Task: estimate the r2SCAN result for FeB (I4$_1$/amd, no. 141).
Answer: maximum on-site magnetic moment 2.19 μB, saturation magnetic polarisation J$_s$ 1.52 T, magnitude of the spin polarisation of the Fermi-level density of states 39 % and energy gain of the FM state over the most stable alternative spin configuration 29 meV per magnetic atom
In experiments on FeB (FeB type, Pnma), the saturation moment per atom is 0.56 μB (bulk magnetic measurements). In experiments on FeB (Pnma), the ordered moment is 1.1 μB (for Fe, 4 K, magnetisation).

Task: estimate the r2SCAN result for Mn$_4$TlAsS$_3$ (Amm2, no. 38).
Answer: maximum on-site magnetic moment 3.89 μB, saturation magnetic polarisation J$_s$ 0.00 T and energy gain of the FM state over the most stable alternative spin configuration -488 meV per magnetic atom

Task: estimate the r2SCAN result for CuPb$_5$F$_{12}$ (C2/m, no. 12) (remark: the magnetic order is undecided).
Answer: maximum on-site magnetic moment 0.75 μB, saturation magnetic polarisation J$_s$ 0.04 T and energy gain of the FM state over the most stable alternative spin configuration 0.0 meV per magnetic atom

Task: estimate the r2SCAN result for Ni$_4$MnTh (Cmmm, no. 65).
Answer: maximum on-site magnetic moment 3.48 μB, saturation magnetic polarisation J$_s$ 0.62 T, magnitude of the spin polarisation of the Fermi-level density of states 29 % and energy gain of the FM state over the most stable alternative spin configuration 60 meV per magnetic atom

Task: estimate the HSE06+D3 result for Cs$_5$O$_2$F$_5$ (Cmmm, no. 65).
Answer: maximum on-site magnetic moment 0.55 μB, saturation magnetic polarisation J$_s$ 0.07 T and energy gain of the FM state over the most stable alternative spin configuration 0.0 meV per magnetic atom

Task: estimate the r2SCAN result for NpGe$_2$ (C2/c, no. 15).
Answer: maximum on-site magnetic moment 3.76 μB, saturation magnetic polarisation J$_s$ 0.00 T, magnitude of the spin polarisation of the Fermi-level density of states 0.0 % and energy gain of the FM state over the most stable alternative spin configuration -18 meV per magnetic atom

Task: estimate the r2SCAN result for Mn2C (I41/amd).
Answer: maximum on-site magnetic moment 3.04 μB, saturation magnetic polarisation J$_s$ 0.00 T, magnitude of the spin polarisation of the Fermi-level density of states 0.0 % and energy gain of the FM state over the most stable alternative spin configuration -16.5 meV per magnetic atom

Task: estimate the PBE result for Li5Cu2O4(O2)2 (Amm2).
Answer: maximum on-site magnetic moment 0.38 μB, saturation magnetic polarisation J$_s$ 0.05 T, magnitude of the spin polarisation of the Fermi-level density of states 74 % and energy gain of the FM state over the most stable alternative spin configuration 22.4 meV per magnetic atom

Task: estimate the r2SCAN result for Zr5Cr2H13 (I-4m2).
Answer: maximum on-site magnetic moment 2.69 μB, saturation magnetic polarisation J$_s$ 0.00 T, magnitude of the spin polarisation of the Fermi-level density of states 0.0 % and energy gain of the FM state over the most stable alternative spin configuration -206.4 meV per magnetic atom

Task: estimate the r2SCAN+U+rVV10 result for Li2MnCl4 (Fd-3m).
Answer: maximum on-site magnetic moment 4.35 μB, saturation magnetic polarisation J$_s$ 0.00 T and energy gain of the FM state over the most stable alternative spin configuration -1 meV per magnetic atom

Q: What does r2SCAN give for TcMgLa$_2$O$_6$ (P2$_1$/c, no. 14)?
A: The maximum on-site magnetic moment is 1.58 μB and the energy gain of the FM state over the most stable alternative spin configuration is -141 meV per magnetic atom.

Task: estimate the r2SCAN result for AgNaK$_2$F$_6$ (Fm-3m, no. 225).
Answer: maximum on-site magnetic moment 0.97 μB, saturation magnetic polarisation J$_s$ 0.00 T and energy gain of the FM state over the most stable alternative spin configuration -7 meV per magnetic atom

Q: What does r2SCAN give for VLiF$_3$ (R3c, no. 161)?
A: The maximum on-site magnetic moment is 2.27 μB, the saturation magnetic polarisation J$_s$ is 0.65 T and the energy gain of the FM state over the most stable alternative spin configuration is 1 meV per magnetic atom.

Q: What does r2SCAN give for Pt$_2$MnLi$_2$ (I4/mmm, no. 139)?
A: The maximum on-site magnetic moment is 4.07 μB, the saturation magnetic polarisation J$_s$ is 0.00 T, the magnitude of the spin polarisation of the Fermi-level density of states is 0.0 % and the energy gain of the FM state over the most stable alternative spin configuration is -62 meV per magnetic atom.

Q: What does r2SCAN+U give for infinite-layer FeCaO$_2$ (P4/mmm, no. 123)?
A: The maximum on-site magnetic moment is 3.35 μB, the saturation magnetic polarisation J$_s$ is 0.00 T and the energy gain of the FM state over the most stable alternative spin configuration is -150.1 meV per magnetic atom.

Task: estimate the r2SCAN result for Y$_3$Yb$_2$P$_4$ (R-3m, no. 166) (remark: the magnetic order is undecided).
Answer: maximum on-site magnetic moment 0.33 μB, saturation magnetic polarisation J$_s$ 0.06 T, magnitude of the spin polarisation of the Fermi-level density of states 88 % and energy gain of the FM state over the most stable alternative spin configuration 1 meV per magnetic atom